IrF3 (R-3c): theory against experiment

Formation energy. Calculations give -1.312 eV/atom with SevenNet-l3i5 (machine-learned potential), -1.264 eV/atom with PBE, -1.562 eV/atom with r2SCAN+rVV10, -1.502 eV/atom with HSE06, -1.354 eV/atom with mBEEF, -1.484 eV/atom with LDA, -1.539 eV/atom with PET-MAD-S 1.6 (machine-learned potential), -1.246 eV/atom with PBEsol, -1.367 eV/atom with vdW-DF-C09 and -1.533 eV/atom with r2SCAN. In the lab it is -1013 kJ/mol for Ir2F6, or -1.312 eV/atom (formation enthalpy, 0 K).